We ran DFT (r2SCAN) on Li4Ba2SrCaP4 (space group C2/m) (-1.5% uniaxial strain along [100]) and found that its volume per atom is 22.8 Å³/atom.
When RuNi6Ag3 (space group P3m1) is calculated with DFT-PBEsol, the magnetic moment per atom is 0.24 μB/atom.
When NbIrNiAl (space group P42/mmc) is calculated with DFT (r2SCAN), the ΔE_f is -0.53 eV per atom.
When Fe3Sn2 (space group R-3m) (+3% uniaxial strain along [0001]) is calculated with DFT (r2SCAN), the DOS near E_F (about ±0.2 eV) is 0.537 states/eV per atom, the spin polarization P close to the Fermi level is -21.84 % and the largest local spin magnetic moment μ_spin is 2.516 μ_B. In the lab, unstrained Fe3Sn2 (rhombohedral, R-3m) shows an ordered moment of 2.02 μB (for Fe, 4.2 K).
We ran DFT (r2SCAN) on Cu4LiAl (space group C2/m) and found that its volume per atom is 12.0 Å³/atom.
When Ga6AlAsSb6 (space group R3m) (at 4 GPa) is calculated with DFT (r2SCAN), the volume per atom is 26.4 Å³/atom.
We ran DFT-PBEsol on WCo8 (space group I4/mmm) and found that its DOS near E_F (about ±0.2 eV) is 1.218 states/eV per atom, its spin polarization P close to the Fermi level is -53.56 %, its VRH shear modulus G is 125.9 GPa, its VRH Young's modulus is 324.6 GPa, its elastic constant C11 is 456.8 GPa and its elastic constant C12 is 100.1 GPa.
We ran hybrid DFT (HSE06) on La2Au6Al (space group P-3m1) (+1.6% uniaxial strain along [0001], other dimensions held) and found that its calculated band gap is 0.00 eV.
We ran hybrid DFT (HSE06) on Sr2CaB2Se6 (space group C2/m) and found that its electron band mass is 0.80 mₑ.
When Ir8Co (space group I4/mmm) is calculated with DFT (LDA), the DOS near E_F (about ±0.2 eV) is 1.016 states/eV per atom.
When NbPt2Se3Te3 (space group P3m1) is calculated with r2SCAN+D3(BJ), the volume per atom is 24.0 Å³/atom.
When Pd2NiGa (space group P4/mmm) is calculated with DFT-PBEsol, the incompressibility is 189 GPa.
We ran SevenNet-l3i5 (machine-learned potential) on Rb5CuBiSb (space group R3m) and found that its ΔE_f is -0.31 eV per atom.
When Sn2TiO4 (space group P42/mbc) is calculated with mBEEF, the electron band mass is 1.35 mₑ.
We ran vdW-DF-cx on ilmenite-type ZnSnO3 (space group R-3) (+1.5% shear strain between [11-20] and [0001]) and found that its calculated smallest direct gap is 1.636 eV. In the lab, unstrained ZnSnO3 (R-3) shows an optical gap of 3.7 eV (at an unstated temperature, by optical absorption).
We ran PET-OMAD-S (machine-learned potential) on ordered NaGaAs0.75P0.25 (space group P1) and found that its VRH shear modulus G is 15.58 GPa, its VRH Young's modulus is 40.71 GPa, its Poisson's ratio (Hill) is 0.306, its longitudinal wave velocity of the polycrystalline aggregate is 3.807 km s⁻¹, its S-wave velocity of the polycrystalline material is 2.011 km s⁻¹ and its elastic Debye temperature θ_D is 237.1 K.